HSE06+D3 predicts that NaCdP (Pnma) has a theoretical direct band gap of 1.13 eV, a crystallographic density D$_x$ of 4.70 g/cm3 and an energy above the lowest-energy combination of other phases of -96 meV per atom.
r²SCAN gives SrAg$_2$ (Imma) a volume of 25.5 A^3/atom. Experimentally, it has a volume of 25.57 Å³/atom (diffraction).
r²SCAN+D4 gives LuSI (Pmmn) a minimum energy spacing between the highest and second-highest valence bands near the band edge of 0.16 eV, a smallest principal effective mass of holes of 0.28 m0, a maximum eigenvalue of the hole effective-mass tensor of 1.53 m0, a vertical energy spacing from the valence band edge to the next band below of 0.23 eV, a ratio of maximum to minimum in-plane electron effective mass of 3.3 and a lightest in-plane electron effective mass of 0.34 m0.
r²SCAN+rVV10 gives ThC$_2$ (P3$_1$21) a ΔE$_f$ of -0.39 eV/atom. Measurements on ThC2 (monoclinic, C2/c) find a formation enthalpy of -117.2 kJ/mol (298 K).
r²SCAN+rVV10 predicts that KSn(SO4)F (P-1) has a volume of 15.8 A^3/atom. As measured, it has a volume of 16.49 Å³/atom (diffraction).
r²SCAN gives FeSi-type TcSi a 300 K resistivity of 8-nm-wide square nanowires calculated with the r²SCAN functional of 86.9 μΩ-cm.
r²SCAN, of the electrons alone, at long wavelengths predicts that BaSi2O5 (Pnma) has a RI of 1.621 and a Δn of 0.028. Experiment gives BaSi2O5 (Pnma) a refractive index of 1.617 (sanbornite (β, orthorhombic), at 589 nm, single value for biaxial crystal).
r²SCAN+rVV10 gives Li$_2$BiCuCl$_6$ (R3) a crystallographic density D$_x$ of 3.79 g/cm3, an energy above the lowest-energy combination of other phases of 26 meV per atom and a cohesive energy of 3.22 eV/atom.
r²SCAN+rVV10 predicts that CsPdTlAs$_2$ (Cmcm) has a lowest optical phonon frequency ω$_{opt}$(Γ) of 28 1/cm and a highest optical phonon frequency for q → 0 including the nonanalytic term of 285 1/cm.
r²SCAN gives LiPd4InGe (P4/mmm) a 300 K resistivity of 8-nm-wide square nanowires calculated with the r²SCAN functional of 15.9 μΩ-cm.
r²SCAN predicts that CsKAu (C2/m) has a ΔE$_f$ of -0.23 eV/atom.
r²SCAN, of the electrons alone, at long wavelengths gives PdSi$_5$P$_4$ (I-4) a Δn of 0.016 and a RI of 3.998.
r²SCAN gives K2MgF4 (I4/mmm) a lowest optical phonon frequency of 117 1/cm and a Reststrahlen band width (Re ε < 0) within 30–330 cm⁻¹ of 18 1/cm.
linear response in PBEsol predicts that ZrSnTe (P4/nmm) has an electron-phonon mass enhancement parameter λ of 0.13.
r²SCAN predicts that beta-NbH has a crystallographic density D$_x$ of 7.51 g/cm3, an energy above the lowest-energy combination of other phases of -17 meV per atom, a cohesive energy of 4.66 eV/atom and a D(E$_F$) of 0.25 per eV per atom. As measured, NbH (phase not stated) has a density of 7.6 g/cm³.
r²SCAN gives Na$_2$GeS$_3$ (P2$_1$/c) a magnetic moment per atom of 0.00 μ_B/atom.
r²SCAN predicts that tetragonal KN$_3$ (I4/mcm) (remark: without LO-TO splitting) has a maximum zone-center phonon frequency (no LO-TO splitting) of 2109 1/cm. As measured, it has a highest zone-centre phonon of 2002 cm⁻¹ (infrared).
r²SCAN gives NaAgAl (Cmcm) a crystallographic density D$_x$ of 3.96 g/cm3, an energy above the lowest-energy combination of other phases of 12 meV per atom, a cohesive energy of 2.58 eV/atom and a D(E$_F$) of 0.27 per eV per atom.
r²SCAN gives Be$_2$In$_2$Te$_5$ (C2) a ΔE$_f$ of -0.44 eV/atom.
Boltzmann equation in PBEsol gives LiCu$_2$VS$_4$ (P-42m) (temperature: 300) a mean κ$_L$ at 300 K (BTE, PBEsol) of 8.04 W m⁻¹ K⁻¹.
r²SCAN predicts that LaPd$_2$Be$_2$C (I4/mmm) has a 300 K resistivity of 8-nm-wide square nanowires calculated with the r²SCAN functional of 23.8 μΩ-cm.
r²SCAN+rVV10 predicts that BaCaF$_6$ (P2/m) has a volume of 13.9 A^3/atom.
r²SCAN predicts that CdO (P4$_2$/mnm) has a volume of 17.0 A^3/atom. In experiments on CdO (Fm-3m), the volume is 12.94 Å³/atom (diffraction).
r²SCAN gives TlBa$_2$VO$_6$ (Fm-3m) a magnetic moment per atom of 0.00 μ_B/atom.